Calculated properties

| Crystal | Space group | Theory | Calculated smallest direct band-gap energy E<sub>g</sub>,dir [eV] | measured |
|---|---|---|---|---|
| Zn<sub>3</sub>CdSe<sub>4</sub> | P-43m | hybrid DFT (HSE06) | 2.10 | Zn3CdSe4 (alloy, F-43m): band gap 2.46 eV (film, 15 K, photoluminescence) |